Simulation summary

r2SCAN+rVV10 gives S substituting for O (site 2 of 2) in 6H-BaFeO3 in P63/mmc (1 in 18) an average DOS within approximately ±0.4 eV of the Fermi level of 0.247 states/eV per atom, a spin polarisation of the electronic states near the Fermi level of -83.51 %, a net magnetic moment of the simulation cell (spin only) of 20 μ_B and a maximum site-projected spin moment of 3.777 μ_B.
LDA predicts that the (11-20) surface of HgGeS in P3m1 (5.3 Å film) has a CBM depth below vacuum of 4.54 eV.
r2SCAN+rVV10 predicts that a freestanding sheet of ZrSnSe4 in C2/m, monoclinic (2 ML) has an average DOS within approximately ±0.2 eV of the Fermi level of 0.170 states/eV per atom.
r2SCAN predicts that the (10-10) surface of Ti6CuTe2 in P-62m (18.3 Å film) has a ⟨dNN⟩ of 2.640 Å, a distance between the top and bottom atomic planes of the slab of 16.68 Å and a min. internuclear distance of 2.438 Å.
r2SCAN gives a W-on-Mo substitution in ZrMo2 Laves phase (6.25% W-doped) an average DOS within approximately ±0.4 eV of the Fermi level of 0.565 states/eV per atom.
r2SCAN predicts that MgCdHg4S6 in Cm, monoclinic has a bulk modulus of 59 GPa.
PBEsol predicts that ordered MnNi6In0.5Ga0.5 in I4/mmm, tetragonal has an average DOS within approximately ±0.4 eV of the Fermi level of 1.124 states/eV per atom, a spin polarisation of the electronic states near the Fermi level of 3.44 %, a maximum site-projected spin moment of 3.015 μ_B and a formation energy referenced to the P4/mmm phases of MnNi6Ga and MnNi6In of 7.880 meV atom⁻¹.
r2SCAN gives a neutral Ba vacancy in BaCu2Al3 in Cmcm (24-atom cell) an average outward displacement of the defect's nearest neighbors of -0.033 Å and a largest displacement of a host atom of 0.198 Å.
HSE06 predicts that a H-on-O substitution in BaB2PbO6 in R-3, rhombohedral (on 1 of 24 sublattice sites) has a unit-cell parameter a of 5.126 Å, a cell parameter along the c axis of 18.18 Å, an average distance from the dopant atom to the nearest neighboring atom of 1.244 Å and a lattice volume change on a per-atom basis of 0.767 %.
PBEsol gives a neutral vacant N site (next to 3 Mo and 1 W) in ordered TaW1.5Mo0.5N3 in P3m1, trigonal (48-site supercell, all Δμ = 0 relative to the elemental phases) a formation energy E_f of 1.23 eV.
r2SCAN predicts that a Zr-on-Ca substitution in CaC6 in R-3m, rhombohedral (on 1 of 8 sublattice sites) has an average DOS within approximately ±0.4 eV of the Fermi level of 0.176 states/eV per atom.
HSE06 gives a neutral Zn vacancy (next to 2 La, 1 Rh and 9 Zn) in LaRhZn11 in P-1 (26-atom cell, from the pure elements) (remark: doubtful: it includes the strain energy of another functional's geometry) a formation energy E_f of 1.02 eV.
PBEsol+DMFT predicts that a (0001)-oriented Sc2Ni6Si surface in P-3m1, trigonal (slab thickness = 5.3 Å) has a largest long-lived d-shell local moment in the paramagnetic state of 0.057 μ_B, a maximum instantaneous local moment of a d shell of 0.981 μ_B and a mass enhancement m*/m of 1.263.
HSE06 predicts that Ti3Rh2NiGaAl2 in Amm2, orthorhombic has a bulk modulus of 175 GPa.
r2SCAN predicts that a neutral vacant Ga site in Ba4Ag2Ga in R-3m, rhombohedral (simulation box of 28 atoms) has an average DOS within approximately ±0.4 eV of the Fermi level of 0.768 states/eV per atom.
PBE0 gives Cr substituting for Cu (site 1 of 2) in Cu3Nb2O8 in P-1 (1 in 6) (remark: not the ground state; doubtful: the cell isn't fully relaxed) a computed largest spacing between adjacent energy levels near the Fermi level of 1.787 eV, a computed E_LUMO − E_HOMO of 0.905 eV, a net magnetic moment of the simulation cell (spin only) of 7 μ_B and a maximum site-projected spin moment of 2.577 μ_B. As measured, Cu3Nb2O8 (P-1) has a band gap of 2.5 eV (film, 145 nm, 295 K, UV-vis absorption edge).